Compound, Symmetry, Case, Method, Result, observed
Ba2MoN2, #139, -, r²SCAN, density 5.72 g/cm³; energy above competing phases 410 meV/atom; cohesive energy 4.31 eV/atom; states at Fermi level 0.23 per eV per atom, -
Be4O2(CON2), #38, -, r²SCAN, shear modulus 143 GPa; Young's modulus 350 GPa, -
Nb2N, Pnnm, -, r²SCAN, volume 13.5 Å³ per atom, -
AgHf2VO7, #147, without spin polarization, r2SCAN+U, formation energy -2.85 eV per atom, -
corundum-type V2O3, -, "bands: r2scan, kelvin: 600", "r2SCAN+DMFT on the frontier bands at 600 K, paramagnetic", paramagnet's gap by DMFT on the frontier bands 0.0 eV; paramagnet's lasting local moment along one axis by DMFT on the frontier bands 1.7 μB, V2O3 (C2/c): band gap = 0.6 eV (at an unstated temperature)
monoclinic GaTe, C2/m, -, r²SCAN, bulk modulus 16 GPa, bulk modulus = 36.1 GPa (high-pressure diffraction)
Sc2TiSnO6, #193, -, r2SCAN+rVV10, volume 14.7 Å³ per atom, -
BiRuF7, #62, -, r2SCAN+rVV10, formation energy -2.25 eV per atom, -